B11 TiCu, uniaxial [110] strain of -0.75% by DFT (PBEsol) → volume 14 Å³ per atom [experiment: unstrained TiCu (P4/nmm): volume 14.22 Å³/atom (diffraction)]
Na2CdSnSe4 (I-42m) by DFT (PBEsol) → volume 25 Å³ per atom
Ta2Nb2Mo2C3 (C2/m), +1.5% (001) biaxial strain by MACE-MPA-0 (machine-learned potential) → volume 14 Å³ per atom
Pb2SnSe3 (P-3m1) by MACE-MPA-0 (machine-learned potential) → volume 29 Å³ per atom